Simulation summary

Calculations on CGeSi in Imma with WC (remark: doubtful: it includes the strain energy of another functional's geometry) yield a ΔEf of 0.68 eV/atom.

Calculations on B2AsSb in P-4m2 ((001) plane strained biaxially by -1%) with DFT (PBE) yield a cell volume per atom of 15.8 Å³ per atom.

With PBE+U, we obtain for Zn2BiVO6 in P-1 a ΔEf of -1.99 eV/atom.

Calculations on SrCaRu2O6 in Imm2 (-1% axial strain in the [100] direction) with DFT (r2SCAN) yield a net magnetic moment μ of 0.40 Bohr magnetons per atom.

Calculations on rhombohedral AgBiSe2 in R-3m (+2.4% biaxial strain in the (11-20) plane) with HSE06@PBE yield a theoretical energy gap of 0.73 eV. As measured, unstrained AgBiSe2 (P-3m1) has a band gap of 0.6 eV (at an unstated temperature).

Calculations on chalcopyrite magnesium silicon phosphide in I-42d with DFT (LDA) yield an average electron effective mass of 0.34 mₑ.

With DFT (r2SCAN), we obtain for Ga5In3N8 in P3m1 a mass per unit volume of 6.472 g cm⁻³, an average nearest-neighbour interatomic distance of 1.975 Å, a lattice parameter a of 3.312 Å, a c of 21.74 Å and an avg. NN distance at the In site (4 neighbors) of 2.113 Å.

With PET-OMat-S+D3(BJ) (machine-learned potential), we obtain for aluminate sodalite Cd4Al6O12S (-2% axial strain in the [111] direction) an energy relative to the unstrained structure of 1.831 meV atom⁻¹ and an applied uniaxial stress (σ > 0 for tension) of -1.872 GPa.

With DFT (PBE), we obtain for MgCd2Se3 in P63mc a mass per unit volume of 4.662 g cm⁻³, an average nearest-neighbour interatomic distance of 2.641 Å, a lattice parameter a of 4.344 Å, a c of 21.19 Å and an avg. NN distance at the Se site (4 neighbors) of 2.657 Å.

With DFT (LDA), we obtain for Ba2BiTaO6 in I4/m (at the lattice parameters of Sr2BiTaO6) an average electron effective mass of 0.54 mₑ.

Calculations on GeZnO2 in Pmc21 with SevenNet-l3i5 (machine-learned potential) (remark: doubtful: it relaxed to a cell whose proportions differ from the given one's by over 8%) yield a ΔEf of -1.27 eV/atom.

With PBE+U, we obtain for LiMn2PbF9 in C2/c a maximum spin magnetic moment on a single atom of 3.870 μ_B.

With PET-OMat-S (machine-learned potential), we obtain for YAlN2 in C2 (remark: without LO-TO splitting) a highest-frequency Γ mode without LO–TO splitting of 764 cm^-1.

With LDA (VWN), we obtain for GeS2 in P42/nmc a theoretical energy gap of 0.85 eV. When GeS2 (amorphous) is measured, the optical gap is 3.15 eV.

Calculations on CdS in P-6m2 with DFT (LDA) yield a ΔEf of -0.39 eV/atom. In experiments on CdS (greenockite, P63mc), the formation enthalpy is -149.6 kJ/mol (298.15 K).

With MACE-MPA-0 (machine-learned potential), we obtain for La2RuAlO6 in I4/m (+1.5% biaxial strain parallel to (001), zero out-of-plane strain) an energy relative to the unstrained structure of 6.119 meV atom⁻¹ and an average in-plane stress (σxx + σyy)/2 (tensile > 0) of 5.259 GPa.

Calculations on Ba2ZrTiO6 in P4/mmm (-0.5% uniaxial strain along [001]) with DFT (PBEsol) yield an energy relative to the unstrained structure of 0.333 meV atom⁻¹ and an applied uniaxial stress (σ > 0 for tension) of -1.441 GPa.

With HSE06@PBE, we obtain for InAlN2 in P3m1 a theoretical minimum direct band gap of 1.665 eV. Experiment gives Al0.5In0.5N (alloy, wurtzite, P63mc) an optical gap of 2.56 eV (film, sputtered on sapphire, degenerate n-type 10^20-10^21 cm-3, Burstein-Moss shifted).

With DFT (r2SCAN), we obtain for LiLa2FeO6 in R-3 (+2.4% biaxial strain in the (0001) plane) a net magnetic moment μ of 0.30 Bohr magnetons per atom.

Calculations on Pt6InBi in P4/mmm (-0.75% axial strain in the [001] direction) with DFT (PBE) yield a ⟨ε⊥⟩ of 0.315 %.

With DFT (PBEsol), we obtain for HgO in F-43m a cell volume per atom of 17.7 Å³ per atom. Experiment gives HgO (Imm2) a volume of 16.13 Å³/atom (diffraction).

Calculations on InAl3N4 in P3m1 (at the lattice parameters of InGa3N4) with DFT (PBEsol) yield an average nearest-neighbour interatomic distance of 1.951 Å and an avg. NN distance at the Al site (4 neighbors) of 1.962 Å.

Calculations on Mg4TeSe3 in R3m ((0001) plane strained biaxially by -3%) with DFT (r2SCAN) yield a hole eff. mass (directional harmonic avg.) of 0.488 mₑ.

With PBE+D3(BJ), we obtain for Sb2SSeTe in R3m ((0001) plane strained biaxially by -0.75%) (remark: doubtful) a low-frequency dielectric constant of 107.5.

With PET-OMAD-S (machine-learned potential), we obtain for Mo2STe3 in P3m1 (P3m1 site ordering, fraction of unlike pairs = 18%) (remark: doubtful: it includes the strain energy of another functional's geometry) a ΔEf of -0.39 eV/atom.

With vdW-DF-C09, we obtain for Cd4ZnTe5 in Imm2 ((001) plane strained biaxially by -3%) a theoretical minimum direct band gap of 0.695 eV. In the lab, unstrained Cd4ZnTe5 (alloy, F-43m) shows a band gap of 1.57 eV (300 K, optical transmission cut-on).

With DFT (PBEsol), we obtain for ScGaO3 in C2/m (-3% axial strain in the [100] direction) a maximum first-shell bond length around oxygen of 2.058 Å and a ⟨ε⊥⟩ of 0.860 %.

With PBEsol+U, we obtain for spinel Mg2VO4 (ferromagnetic (001) sheets with alternating magnetization) (remark: doubtful: it includes the strain energy of another functional's geometry) an energy difference E − EFM (reference initialized as FM) of 54.00 meV per V atom.

Calculations on Zr5TiN6 in P-3m1 with r²SCAN+SOC yield a DOS near EF (about ±0.4 eV) of 0.332 states/eV per atom.

With DFT (PBE), we obtain for Ta2O5 in Cmmm (-1.5% uniaxial strain along [001]) a theoretical minimum direct band gap of 2.947 eV. As measured, unstrained Ta2O5 (Amm2) has a band gap of 4.0 eV (powder, diffuse reflectance).

Calculations on PtNi3Si4 in Pm (sheared by +3.38% between the [100] and [010] axes) with WC yield a theoretical energy gap of 0.00 eV.

With PW91, we obtain for PbF2 in Fm-3m a cell volume per atom of 17.8 Å³ per atom. Experimentally, it has a volume of 17.46 Å³/atom (diffraction).